## W3V (Fm-3m)
r2SCAN meta-GGA results
modulus of rigidity: 125 GPa
tensile modulus: 329 GPa

## aluminum monoselenide (R3m)
HSE06+D3 results
total magnetic moment per atom: 0.00 μB per atom

## Si2Se (Pmmn)
HSE06 hybrid DFT results
calculated energy band gap: 0.20 eV

## (111) double perovskite barium nickel tungstate surface
r2SCAN+U+rVV10 results
remark: may be polar
γ_surf: 1.94 J m⁻²

## Al4Ir2Li3 (P-3m1)
r2SCAN meta-GGA results
D_calc: 6.87 g/cc
energy above the convex hull of competing phases: 16 meV per atom
E_coh per atom: 4.39 eV atom⁻¹
total DOS at the Fermi energy: 0.38 per eV per atom

## Sc4As3S (Cmmm)
r2SCAN+rVV10 results
modulus of rigidity: 67 GPa
tensile modulus: 164 GPa

## Pd8Fe3 (C2/m), V(Fe)^0, under iron-rich conditions
r2SCAN meta-GGA results
formation enthalpy: 1.86 eV

## (011) CuNiSc surface (Cmcm), non-spin-polarized
r2SCAN meta-GGA results
γ_surf: 1.57 J m⁻²

## PdSbO4 (P21/c)
r2SCAN meta-GGA results
D_calc: 6.94 g/cc
energy above the convex hull of competing phases: -4 meV per atom
E_coh per atom: 4.05 eV atom⁻¹

## Cd3MgSe4 (P-43m)
DD-r2SCANH with spin-orbit coupling results
excess of the smallest direct bandgap over the fundamental bandgap at the DD-r2SCANH level: 0.00 eV

## Ga2FeO4 (Imma)
r2SCAN+U results
formation energy per atom: -1.98 eV atom⁻¹

## K6Si2O7 (P21/c)
r2SCAN+rVV10 results
cell volume per atom: 16.6 Å³/atom
experiment: volume = 17.05 Å³/atom (diffraction)